At the PET-OMAD-S (machine-learned potential) level, ordered InAs0.5P0.5 in P4/nmm shows a volume per atom of 21.5 Å³/atom.
According to DFT-r2SCAN, Zn2LaAuTe4 in P2/m (at 1 gigapascals) (remark: doubtful: the cell's symmetry or starting geometry may have kept it from a lower structure) has a volume per atom of 27.2 Å³/atom.
At the DFT-r2SCAN level, α-AgSbS2 in C2/c (+2.4% biaxial strain in the (100) plane) shows a volume per atom of 24.8 Å³/atom. When unstrained AgSbS2 (C2/c) is measured, the volume is 23.17 Å³/atom (diffraction).
At the PET-OMat-S (machine-learned potential) level, La6MoO12 in R-3 shows a volume per atom of 16.2 Å³/atom.
At the DFT-HSE06 level, CsRbAgP in P21/m shows a volume per atom of 33.8 Å³/atom.
According to DFT-r2SCAN, BaScIn2O6 in R-3 has a volume per atom of 15.5 Å³/atom.
According to r²SCAN+D4, C8H24Ga2N2 in P21/c has a volume per atom of 8.9 Å³/atom.
At the DFT-PBEsol level, CaLa2RhO6 in R-3 shows a volume per atom of 13.4 Å³/atom.
According to DFT-PBEsol, WAlO4 in Cmmm (+1.5% biaxial strain in the (001) plane) has a volume per atom of 10.1 Å³/atom. In experiments on unstrained WAlO4 (C2/m), the volume is 9.78 Å³/atom (diffraction).
At the GFN1-xTB (tight binding) level, Si in C2/m shows a volume per atom of 22.9 Å³/atom. Experimentally, Si (Fd-3m) has a volume of 20.02 Å³/atom (298 K, diffraction).
At the DFT-r2SCAN level, Ce2N2Cl5 in Cmmm (at 1 gigapascals) shows a volume per atom of 26.0 Å³/atom.
At the HSEsol level, Ti6C3S2 in C2/m (+1% biaxial strain parallel to (100)) shows a volume per atom of 12.8 Å³/atom.
According to DFT-r2SCAN, Pb3Sn2HgTe6 in C2/m has a volume per atom of 32.9 Å³/atom.
According to DFT-PBEsol, Rb2PdH6 in Fm-3m has a volume per atom of 16.8 Å³/atom.
At the r²SCAN+rVV10 level, ordered SnS1.5Te0.5 in P3m1 shows a volume per atom of 25.3 Å³/atom.
According to PET-OMat-S (machine-learned potential), AuCu4In3 in P3m1 has a volume per atom of 17.7 Å³/atom.
At the MACE-MPA-0+D3(BJ) (machine-learned potential) level, CI3F in Pnma (at 6 gigapascals) shows a volume per atom of 24.8 Å³/atom.
According to MACE-MPA-0 (machine-learned potential), HgMg2SeTe2 in C222 has a volume per atom of 28.9 Å³/atom.
At the N12 level, davemaoite (CaSiO3) in Pm-3m (at 6 gigapascals) shows a volume per atom of 8.7 Å³/atom. Experiment gives CaSiO3 (P-1) at ambient pressure a volume of 12.56 Å³/atom (diffraction).
At the DFT-PBEsol level, B3Al5Sb7As in R3m shows a volume per atom of 24.2 Å³/atom.
At the r²SCAN+D3(BJ) level, Sn3S4Te2 in P3m1 shows a volume per atom of 25.6 Å³/atom.
According to DFT-r2SCAN, FeCu7 in Fm-3m (remark: not the ground state) has a volume per atom of 11.6 Å³/atom.
According to DFT-HSE06, TiV5C4 in P4/m has a volume per atom of 9.2 Å³/atom.
At the r²SCAN-L level, Pb2NbTaO6 in P4/mmm (at 4 gigapascals) shows a volume per atom of 13.2 Å³/atom.
At the DFT-PBEsol level, FeV2InN in P4/mmm shows a volume per atom of 12.1 Å³/atom.
According to MACE-MPA-0 (machine-learned potential), CrSi in P213 (-4.5% uniaxial strain along [110]) has a volume per atom of 12.3 Å³/atom. Experimentally, unstrained CrSi (P213) has a volume of 12.33 Å³/atom (diffraction).
At the DFT-r2SCAN level, ordered Hf0.5Zr0.5C in P4/mmm shows a volume per atom of 12.8 Å³/atom.
According to rVV10, Xe in Im-3m has a volume per atom of 55.2 Å³/atom.
At the DFT-r2SCAN level, Mg2HfTiN4 in P-1 (P-1 atomic arrangement) shows a volume per atom of 10.5 Å³/atom.
According to SevenNet-l3i5 (machine-learned potential), YCl3 in Pmmn has a volume per atom of 33.4 Å³/atom. Measurements on YCl3 (C2/m) find a volume of 31.05 Å³/atom (diffraction).
At the MACE-MPA-0 (machine-learned potential) level, ordered Ga0.625Al0.375P in Amm2 (uniaxially strained by -2% along [001]) shows a volume per atom of 20.7 Å³/atom.
At the DFT-PBEsol level, CsInMo2O8 in P-3m1 (uniaxially strained by -1.2% along [11-20]) shows a volume per atom of 20.0 Å³/atom.